We ran DFT (r2SCAN) on the (101) surface of tetragonal TaMo3 (P4/mmm, no. 123) and found that its γ_surf is 3.39 J/m^2.
We ran r2SCAN+rVV10 on the (111) surface of Sb5Se8 (F-43m) and found that its γ_surf is 0.24 J/m^2.
When rhombohedral MgSn2WO6 (R3, no. 146) is calculated with DFT (r2SCAN), the bulk modulus is 28 GPa.
We ran DFT (r2SCAN) on Th2NiC2 (I4/mmm) and found that its V/N is 17.5 Å³ per atom.
We ran r2SCAN+rVV10 on orthorhombic LuCu (Pnma, no. 62) and found that its bulk modulus is 85 GPa.
When monoclinic Cu2GeS3 is calculated with hybrid DFT (HSE06), the calculated direct band gap is 1.20 eV. Measurements on it find a band gap of 1.65 eV (powder, 295 K, quantum-efficiency edge).
We ran DFT (r2SCAN) on hexagonal HfTi2B6 (P6/mmm, no. 191) and found that its minimum over directions of the r2SCAN phonon-limited resistivity ρ at 300 K is 5.97 μΩ cm, its maximum-to-minimum directional resistivity ratio from the r²SCAN functional is 1.49, its phonon-limited resistivity at 77 K from the Ziman formula (r2SCAN) is 0.29 μΩ cm, its phonon-limited TCR at 300 K is 0.538 % per K, its Drude relaxation time at 300 K (r2SCAN) is 47.6 fs and its r2SCAN plasma frequency is 3.92 eV.
When hexagonal Sr3Nb3Mo4S14F3 (P-6, no. 174) (compare: elements) is calculated with DFT (LDA), the volume V calculated within the local density approximation (LDA) is 19.02 Å³ per atom and the LDA-calculated formation enthalpy ΔH_f at 0 K is -1.728 eV atom⁻¹.
When the (110) surface of Mg2Si5As8 (P-4) is calculated with DFT (r2SCAN), the γ_surf is 0.51 J/m^2.
We ran r2SCAN+rVV10 on the (116) surface of tetragonal ZrTl3 (I4/mmm, no. 139) and found that its E_vac − E_F is 3.98 eV.
We ran DFT (r2SCAN) on orthorhombic Tl2GeTe3 (Pnma, no. 62) and found that its bulk modulus is 18 GPa.
When rhombohedral Bi3S4 (R-3m, no. 166) is calculated with DFT (r2SCAN), the formation energy per atom is -0.30 eV atom⁻¹.